Compound, Space group, Functional, Clamped-ion permittivity ε∞ computed with the r2SCAN functional, experiment
SrMg2N2, P-3m1, r²SCAN, 5.35, -
tetragonal lithium tetrafluoroberyllate (Li₂BeF₄), "I-42d, No. 122", r²SCAN, 1.85, -
RbCaBi, P4/nmm, r²SCAN, 6.07, -
orthorhombic CuScS₂, "Pnma, No. 62", r²SCAN, 8.90, -
monoclinic LiAlSiS₄, "Pc, No. 7", r²SCAN, 4.27, -
cubic Rb₂HgZnF₆, "Fm-3m, No. 225", r²SCAN, 2.58, -
Li3Cu3V2O8, C2/c, r²SCAN, 5.43, -
tetragonal CuBS₂, "I-42d, No. 122", r²SCAN, 7.77, -
triclinic AuPS₄, "P-1, No. 2", r²SCAN, 5.59, -
rhombohedral bismuth iodide, -, r²SCAN, 6.07, electronic permittivity 6.4 (along c)
Y₂MgSe₄ spinel, -, r²SCAN, 5.60, -
hexagonal LiGeCl₃, "P6₃, No. 173", r²SCAN, 3.78, -
rhombohedral BaSrAsI, "R3m, No. 160", r²SCAN, 5.37, -
monoclinic Sr₂PbTeO₆, "C2/m, No. 12", r²SCAN, 4.38, -
rhombohedral RbBiSe₂, "R-3m, No. 166", r²SCAN, 8.05, -
hexagonal NaBeP, "P6₃/mmc, No. 194", r²SCAN, 6.53, -
orthorhombic MgBe₂Se₃, "Cmc2₁, No. 36", r²SCAN, 5.19, -
tetragonal Ba₂SiP₄, "I-42d, No. 122", r²SCAN, 9.03, -
K4TeO5, I4, r²SCAN, 2.75, -
LaCoH6, R-3m, r²SCAN, 6.50, -
rhombohedral (H₃O)₂NaAl₃F₁₂, "R-3m, No. 166", r²SCAN, 1.81, -
MoO3, P4/ncc, r²SCAN, 7.38, MoO3 (Pnma): electronic permittivity 5.31
triclinic Be₃P₄O₁₃, "P1, No. 1", r²SCAN, 2.28, -
Ba2PBr, P63/mmc, r²SCAN, 5.05, -